First-principles data

Calculations on the (010) surface of SrAgCrTe3 (No. 11) (8.4 Å film) with LDA (remark: doubtful: it includes the strain energy of another functional's geometry) yield a surface energy of 0.7 J/m². With r²SCAN, we obtain for Ti2MoP2 (No. 127) a volume of 14 Å³ per atom. With HSE, we obtain for the (100) surface of φ-AgIn2 (No. 140) (6.8 Å film) (remark: doubtful) a density of states within about 0.2 eV of the Fermi level of 0.374 states/eV per atom. With r2SCAN+D3(BJ), we obtain for Mg(In) in Bi2Te3-type indium sesquitelluride (No. 166) (1 in 14) a substitution energy of -0.6 eV. Calculations on Ca(Sr) (site 1 of 2) in LiSr3Ru2O9 (No. 147) (1 in 9) with optB88-vdW yield a density of states within about 0.4 eV of the Fermi level of 0.586 states/eV per atom. Calculations on MnCo (No. 164) with PET-OMat-S (machine-learned potential) yield a formation energy of 0.0 eV per atom. With GGA-PBEsol, we obtain for the (101) surface of Rh2Co3 (I4/mmm) (10.3 Å film) a magnetic moment of 1.1 μB per atom. With GGA-PBEsol, we obtain for Pb4SSeTe2 (No. 12) a volume of 30 Å³ per atom. With r2SCAN-L, we obtain for rock-salt copper monoxide a volume of 9 Å³ per atom. In experiments on CuO (C2/c), the volume is 10.13 Å³/atom (diffraction). With HISS, we obtain for the (010) surface of VMo2 (No. 11) (10.9 Å film) a calculated band gap of 0.0 eV. Calculations on the (10-11) surface of Sc2Ag2C (No. 166) (11.2 Å film) with optB86b-vdW (remark: doubtful: it includes the strain energy of another functional's geometry) yield a surface energy of 1.2 J/m². With r²SCAN, we obtain for Zn(Al) in InGaAlSb3 (No. 38) (1 in 4) a lattice constant a of 16.71 Å, a lattice constant b of 5.846 Å, a lattice constant c of 6.163 Å, a mean distance from the doped site to its 8 nearest neighbours of 3.041 Å and a change in volume per atom of -0.408 %.